magnesium indium telluride (#82), light: 520, lifetime: 1, gap: G0W0, bands: semilocal / G0W0@r²SCAN, with r²SCAN's spin-orbit correction / calculated bandgap of the PV cell absorber: 2.10 eV
Cu3PSe2S2 (#31), light: 638, lifetime: 1, gap: HSE06, bands: semilocal / HSE06, with r²SCAN's spin-orbit correction / calculated bandgap of the PV cell absorber: 1.58 eV
Te2S4 (#12), light: 520, lifetime: 1, gap: HSE06, bands: semilocal, shift: -0.15 / HSE06, with r²SCAN's spin-orbit correction and a shift set by hand (remark: with an input set by hand) / calculated bandgap of the PV cell absorber: 1.93 eV
monoclinic lead(II) chromate, light: 405, lifetime: 1, gap: HSE06, bands: semilocal / HSE06, with r²SCAN's spin-orbit correction / calculated bandgap of the PV cell absorber: 2.90 eV; vs expt.: band gap = 2.3 eV (monazite, monoclinic P21/n, optical absorption)
ZnInPTe (Pmn21), light: sun, lifetime: 1, gap: HSE06, bands: semilocal / HSE06, with r²SCAN's spin-orbit correction / calculated bandgap of the PV cell absorber: 1.51 eV
CdAlSbSe (R3m) / HSE06, with r²SCAN's spin-orbit correction / calculated bandgap of the PV cell absorber: 1.08 eV
YCuOSe (#129), light: 520, lifetime: 1, gap: HSE06, bands: semilocal, shift: -0.12 / HSE06, with r²SCAN's spin-orbit correction and a shift set by hand (remark: with an input set by hand) / calculated bandgap of the PV cell absorber: 2.26 eV; vs expt.: band gap = 2.58 eV (tetragonal layered LaCuOS-type, powder, diffuse reflectance)
Bi2Mg8Te5 (#119) / HSE06, with r²SCAN's spin-orbit correction / calculated bandgap of the PV cell absorber: 1.03 eV
LiGaAl2As2Se2 (#115), light: 520, lifetime: 1, gap: HSE06, bands: semilocal, shift: -0.15 / HSE06, with r²SCAN's spin-orbit correction and a shift set by hand (remark: with an input set by hand) / calculated bandgap of the PV cell absorber: 2.14 eV
TlPb2O2I (#11), light: 405, lifetime: 1, gap: HSE06, bands: semilocal / HSE06, with r²SCAN's spin-orbit correction / calculated bandgap of the PV cell absorber: 2.63 eV
Cd2SnGeP4 (I-4) / HSE06, with r²SCAN's spin-orbit correction / calculated bandgap of the PV cell absorber: 1.40 eV
LiCu3Al4Te8 (#81), light: 520, lifetime: 1, gap: HSE06, bands: semilocal, shift: -0.05 / HSE06, with r²SCAN's spin-orbit correction and a shift set by hand (remark: with an input set by hand) / calculated bandgap of the PV cell absorber: 2.16 eV